Ti5Co in P4/mmm by PET-OMat-S (machine-learned potential) (remark: without LO-TO splitting) => highest phonon wavenumber at q = 0 (without LO–TO splitting) 282 1/cm
PdPt<sub>5</sub> in No. 65 by BLYP => volume per atom 17 Å³ per atom
CuV<sub>3</sub> in No. 65, P = 5 GPa by MS-B86bl => volume per atom 13 Å³ per atom
WVNb in No. 156 by LDA => DOS near E<sub>F</sub> (about ±0.2 eV) 1.121 states/eV per atom, average Fermi velocity 3.780 10⁵ m/s
Sb<sub>6</sub>S<sub>3</sub>Se<sub>2</sub>Te<sub>4</sub> in No. 8 by r²SCAN+D3(BJ) => directionally averaged hole effective mass (harmonic mean) 0.264 m0
CuAuRb<sub>2</sub>Se<sub>2</sub> in No. 12 by TASK => electron effective mass m* 0.44 m0
InAlSi<sub>2</sub>S<sub>6</sub> in No. 8, under uniaxial strain of +2.4% in the [100] direction, other dimensions fixed by HSE06+D3(BJ) (remark: without LO-TO splitting) => highest phonon wavenumber at q = 0 (without LO–TO splitting) 597 1/cm
wurtzite GaAs in P63mc by HISS => volume per atom 22 Å³ per atom [measured: GaAs (F-43m): volume = 22.59 Å³/atom (diffraction)]
Ga<sub>2</sub>MnSO<sub>3</sub> in No. 1 by HSE06 (remark: not the ground state) => largest normal-mode wavenumber at the simulation cell's Brillouin-zone center 698.9 1/cm, alloy formation enthalpy from the I-4 parent compounds MnGa<sub>2</sub>S<sub>4</sub> and MnGa<sub>2</sub>O<sub>4</sub> 10.71 meV/atom
rhombohedral potassium niobium oxide in No. 160, +4.5% [11-20] uniaxial strain by PET-MAD-S 1.6 (machine-learned potential) => elastic strain energy 7.944 meV/atom, uniaxial stress (+ tensile, − compressive) 4.896 GPa
15R-silicon carbide, -0.8% [11-20] uniaxial strain by HSE06 => volume per atom 10 Å³ per atom [measured: unstrained SiC (P3m1): volume = 10.34 Å³/atom (diffraction)]
Rb2MgGeTe4 in I-42m, +1.6% biaxial strain in the (100) plane, other dimensions held by B3LYP => calculated minimum direct band gap 2.132 eV
Ag<sub>2</sub>CdZr in No. 119 by PBEsol => lowest Γ-point phonon frequency excluding acoustic modes (imaginary reported as negative) 118.8 1/cm
GaAlN2 in R3m, +2% biaxial strain in the (0001) plane, other dimensions held by PBEsol => elastic strain energy 12.81 meV/atom, average in-plane normal stress (+ tensile, − compressive) 9.181 GPa
MnAl2Si in P63/mmc by PBEsol => elastic stiffness c33 254.3 GPa, elastic stiffness c44 85.26 GPa, Poisson's ratio (Hill) 0.251, longitudinal sound velocity v<sub>l</sub> (polycrystalline) 7.980 km s⁻¹, transverse elastic wave velocity in the polycrystal 4.601 km s⁻¹, Debye temperature from elastic wave velocities 638.1 K
Si<sub>4</sub>C<sub>3</sub>Ge in No. 25 by r²SCAN => volume per atom 12 Å³ per atom
Ga<sub>2</sub>SrB<sub>2</sub>N in No. 139 by AM05 => DOS near E<sub>F</sub> (about ±0.2 eV) 0.203 states/eV per atom
Zn2SnSiAs4 in I-42m by PBEsol => elastic stiffness c44 48.22 GPa, Poisson's ratio (Hill) 0.272, longitudinal sound velocity v<sub>l</sub> (polycrystalline) 4.742 km s⁻¹, transverse elastic wave velocity in the polycrystal 2.655 km s⁻¹, Debye temperature from elastic wave velocities 309.4 K
Co3Si in P63/mmc, +2.4% uniaxial strain along [0001], other dimensions held by HSE06 => calculated energy gap 0.0 eV [measured: unstrained Co3Si (phase not stated): band gap = 0 eV (metallic, no gap)]
La<sub>2</sub>Mg<sub>3</sub>Ba in No. 123, -4.5% [110] uniaxial strain by PBEsol => DOS near E<sub>F</sub> (about ±0.2 eV) 0.935 states/eV per atom, elastic strain energy 9.457 meV/atom, uniaxial stress (+ tensile, − compressive) -2.035 GPa
V<sub>3</sub>HfSi<sub>2</sub>C<sub>6</sub> in No. 156 by r²SCAN => E<sub>form</sub> -0.1 eV/atom
RuSi<sub>2</sub> in No. 140 by SevenNet-0 (machine-learned potential) => lowest Γ-point phonon frequency excluding acoustic modes (imaginary reported as negative) -99.67 1/cm
Zn<sub>4</sub>MgS<sub>3</sub>Te<sub>2</sub> in No. 44, -1% [100] uniaxial strain by PBEsol => volume per atom 23 Å³ per atom
Sn<sub>2</sub>Ir<sub>2</sub>Cu in No. 12 by r²SCAN => volume per atom 18 Å³ per atom
Zr<sub>2</sub>N<sub>2</sub>O in No. 12 by PBEsol => volume per atom 14 Å³ per atom
Sn<sub>4</sub>PbTe<sub>5</sub> in No. 12 by r²SCAN => lowest Γ-point phonon frequency excluding acoustic modes (imaginary reported as negative) -40.08 1/cm
W4GeSi7 in P4mm by MACE-MPA-0 (machine-learned potential) => G<sub>VRH</sub> 191.6 GPa, Hill-averaged Young's modulus 472.3 GPa, elastic stiffness c11 596.0 GPa, elastic stiffness c12 117.2 GPa, elastic stiffness c13 151.9 GPa, elastic stiffness c33 618.5 GPa
Zn<sub>2</sub>Li<sub>2</sub>AsP in No. 8, -1.2% [100] uniaxial strain by PBEsol => lowest Γ-point phonon frequency excluding acoustic modes (imaginary reported as negative) 84.86 1/cm
InCu<sub>2</sub> in No. 63, P = 2 GPa by PET-MAD-S 1.6 (machine-learned potential) => lowest Γ-point phonon frequency excluding acoustic modes (imaginary reported as negative) 86.16 1/cm
MnBaSO in No. 11, under biaxial strain of +2% in the (010) plane by HSE06 => lattice parameter a 4.171 Å, unit cell dimension b 6.117 Å, c 6.927 Å, volumetric mass density 4.735 g/cm3, ⟨d<sub>NN</sub>⟩ 2.349 Å, shortest Mn nearest-neighbour distance 1.986 Å
SnTe in P3m1 by rev-vdW-DF2 => E<sub>form</sub> -0.2 eV/atom [measured: SnTe (NaCl structure (B1), Fm-3m): formation enthalpy = -61.2 kJ/mol (298 K)]
LiAgGa2Te4 in I-4 by PBEsol (remark: without LO-TO splitting) => highest phonon wavenumber at q = 0 (without LO–TO splitting) 328 1/cm